Calculated properties

| compound | symmetry | system | method | remark | result | measured |
|---|---|---|---|---|---|---|
| orthorhombic SnTiHfSiO8 | Pmmm, orthorhombic | - | AM05 | - | hole mass (harmonic mean over directions) 2.196 m_e | - |
| Cu2ThN2 | P-3 | at 6 GPa | r²SCAN | doubtful | hole mass (harmonic mean over directions) 1.176 m_e | - |
| MgZn3O4 | P3m1 | +1% biaxial strain in the (0001) plane | LDA | - | hole mass (harmonic mean over directions) 0.605 m_e; energy relative to the unstrained cell 1.510 meV/atom; mean in-plane stress, positive in tension 2.038 GPa | - |
| trigonal Sc2Ge2Se5 | P-3m1, trigonal | - | vdW-DF-cx | - | hole mass (harmonic mean over directions) 0.587 m_e | - |
| monoclinic Ti2ZrHfO8 | C2/m, monoclinic | (100)-plane biaxial strain: +1%, cell clamped out of plane | PBEsol | - | hole mass (harmonic mean over directions) 2.020 m_e; energy relative to the unstrained cell 3.383 meV/atom; mean in-plane stress, positive in tension 5.116 GPa | - |
| monoclinic AlScCu2O4 | P2/m, monoclinic | - | PBE | doubtful | hole mass (harmonic mean over directions) 1.260 m_e | - |
| tetragonal Hf2SrBaO6 | P4/mmm, tetragonal | +1% uniaxial strain parallel to [001] | PBE | doubtful | hole mass (harmonic mean over directions) 1.234 m_e | - |
| InGa5N6 | P3m1 | - | r²SCAN | - | hole mass (harmonic mean over directions) 0.602 m_e | - |
| trigonal AlGa2N3 | P3m1, trigonal | - | PBE | - | hole mass (harmonic mean over directions) 0.446 m_e | - |
| pyrophanite (manganese metatitanate) | - | - | LDA | - | hole mass (harmonic mean over directions) 2.549 m_e; largest spin moment on one atom 4.571 μB | ordered moment = 4.529 μB (for Mn, 5 K, neutron powder diffraction) |
| monoclinic Zn2GeSiN4 | P21, monoclinic | +2.25% [001]/[010] shear strain | PBE | doubtful | hole mass (harmonic mean over directions) 0.814 m_e | - |
| GeZrO4 | P21/m | - | PBE | doubtful | hole mass (harmonic mean over directions) 2.938 m_e | - |
| monoclinic NbTaSc2O8 | P2, monoclinic | +2.4% uniaxial strain parallel to [100] | LDA | doubtful | hole mass (harmonic mean over directions) 1.991 m_e | - |
| rhombohedral GeSi9 | R3m, rhombohedral | - | r²SCAN | - | hole mass (harmonic mean over directions) 0.207 m_e | - |
| SnZnS2 | R3m | - | GLLB-SC | - | hole mass (harmonic mean over directions) 0.730 m_e | - |
| open-framework elemental silicon (Si24) | - | uniaxial [010] strain of -3.6%, laterally clamped | SCC-DFTB (tight binding) | - | hole mass (harmonic mean over directions) 0.388 m_e; energy relative to the unstrained cell 18.75 meV/atom; uniaxial stress, positive in tension -7.763 GPa | unstrained Si (Fd-3m): hole mass = 0.56 m_e (averaged value) |
| rhombohedral HgMg2Ba3B3O9F3 | R3, rhombohedral | - | PBE | - | hole mass (harmonic mean over directions) 2.761 m_e | - |
| triclinic Ga3In2AsN4 | P1, triclinic | +2.4% uniaxial strain parallel to [001] | PBE | doubtful: the gap is so narrow that the bands may be inverted | hole mass (harmonic mean over directions) 0.098 m_e | - |
| monoclinic SnSi3O8 | C2, monoclinic | - | RPBE | doubtful | hole mass (harmonic mean over directions) 4.243 m_e | - |
| monoclinic Ta2ScLaO8 | Cm, monoclinic | uniaxial [100] strain of +2%, laterally clamped | PBEsol | doubtful | hole mass (harmonic mean over directions) 5.186 m_e | - |
| trigonal AlGaAs2 | P3m1, trigonal | ε_biax = +1.5% in the (0001) plane | PBEsol | - | hole mass (harmonic mean over directions) 0.161 m_e; energy relative to the unstrained cell 5.056 meV/atom; mean in-plane stress, positive in tension 2.324 GPa | - |
| orthorhombic TaBiPb2O6 | Pmm2, orthorhombic | - | rVV10 | - | hole mass (harmonic mean over directions) 1.397 m_e | - |
| Mg2SnGeO4 | Cm | -3% uniaxial strain along [100] | rev-vdW-DF2 | doubtful | hole mass (harmonic mean over directions) 0.656 m_e | - |
| trigonal ZrSi3C4 | P3m1, trigonal | - | PBEsol | - | hole mass (harmonic mean over directions) 0.213 m_e | - |
| rhombohedral HfSiC2 | R3m, rhombohedral | - | PBEsol | doubtful | hole mass (harmonic mean over directions) 1.211 m_e | - |
| monoclinic HfO2 | P21/c | -2% biaxial strain in the (001) plane | PBE | doubtful | hole mass (harmonic mean over directions) 2.936 m_e | - |
| trigonal AlGaP2 | P3m1, trigonal | ε_biax = +1.2% in the (11-20) plane | PBE | - | hole mass (harmonic mean over directions) 0.297 m_e; energy relative to the unstrained cell 3.055 meV/atom; mean in-plane stress, positive in tension 2.017 GPa | - |
| W2S3Te | Imm2 | - | PBE+D3(BJ) | - | hole mass (harmonic mean over directions) 1.490 m_e | - |
| tetragonal Sn2MgSr2O7 | P-421m, tetragonal | - | PBEsol | doubtful | hole mass (harmonic mean over directions) 1.247 m_e | - |
| orthorhombic HfLaNO2 | Pmma, orthorhombic | fixed LaTiNO2 cell | r²SCAN | - | hole mass (harmonic mean over directions) 0.545 m_e | - |
| hexagonal hafnium(IV) silicate | P63mc, hexagonal | - | PBEsol | doubtful | hole mass (harmonic mean over directions) 2.164 m_e | - |
| monoclinic nickel tungsten oxide | P2/c, monoclinic | ε_biax = +1.5% in the (001) plane | r²SCAN | doubtful | hole mass (harmonic mean over directions) 2.329 m_e | - |